Calculated properties

rhombohedral ScYAl2N4 (R3m, no. 160) | GGA-PBEsol | GH 138.2 GPa | polycrystalline Young's modulus (Hill) 340.8 GPa | elastic constant C11 398.0 GPa | elastic constant C12 132.3 GPa | elastic constant C13 93.37 GPa
tetragonal AgMo3 (P4/mmm, no. 123) | PET-OMat-S (machine-learned potential) | GH 54.77 GPa | polycrystalline Young's modulus (Hill) 147.5 GPa | elastic constant C11 187.6 GPa | elastic constant C12 151.9 GPa | elastic constant C13 139.8 GPa | elastic constant C33 199.7 GPa
antifluorite magnesium germanide (Fm-3m, no. 225) | GGA-PBE | GH 42.90 GPa | polycrystalline Young's modulus (Hill) 100.2 GPa | elastic constant C11 108.6 GPa | elastic constant C12 21.13 GPa | elastic constant C44 42.37 GPa [experiment: shear modulus = 46.9 GPa (single crystal, isotropic average of measured single-crystal elastic constants), C11 = 117.9 GPa, C12 = 23 GPa (single crystal, 298 K, adiabatic), C44 = 47 GPa (single crystal, 298 K, adiabatic)]
trigonal TiHfCP (P3m1, no. 156) | PET-MAD-S 1.6 (machine-learned potential) | GH 86.08 GPa | polycrystalline Young's modulus (Hill) 220.3 GPa | elastic constant C11 285.6 GPa | elastic constant C12 73.51 GPa | elastic constant C13 124.9 GPa | elastic constant C33 288.1 GPa
trigonal ordered Si0.5Ge0.5 (P-3m1, no. 164) | GGA-PBEsol | GH 52.62 GPa | polycrystalline Young's modulus (Hill) 129.7 GPa | elastic constant C11 158.3 GPa | elastic constant C12 50.47 GPa | elastic constant C13 30.54 GPa | elastic constant C33 187.0 GPa
antifluorite Li2S (Fm-3m), +3% shear strain between [110] and [001] | GGA-PBEsol | GH 33.54 GPa | polycrystalline Young's modulus (Hill) 79.48 GPa | strain energy Es 1.446 meV/atom | shear stress component 1.024 GPa | Hill-averaged Poisson ratio 0.185
B2 YAu (Pm-3m) | PET-OMAD-S (machine-learned potential) | GH 34.43 GPa | polycrystalline Young's modulus (Hill) 91.51 GPa | highest zone-center phonon frequency of the computed cell 142.5 cm^-1 | Hill-averaged Poisson ratio 0.329 | speed of sound (longitudinal, polycrystalline) 3.563 km s⁻¹ | transverse wave speed cT in a polycrystalline solid 1.799 km s⁻¹
B1 barium sulphide | GGA-PBE | GH 24.44 GPa | polycrystalline Young's modulus (Hill) 61.38 GPa | elastic constant C11 90.32 GPa | elastic constant C12 17.72 GPa | elastic constant C44 18.66 GPa